First-principles data

1. magnesium aluminum oxide spinel: DFT-PBEsol fixed-lattice dE_g/dT near 300 K -0.552 meV/K, optical dielectric constant ε_∞ (PBEsol) 3.10, total (electronic + ionic) dielectric constant calculated with PBEsol 7.9, average energy of the IR-active phonons calculated with PBEsol 98 meV [experimental value: electronic permittivity = 2.77 (300 K, infrared reflectance), static permittivity = 8.4 (spinel)]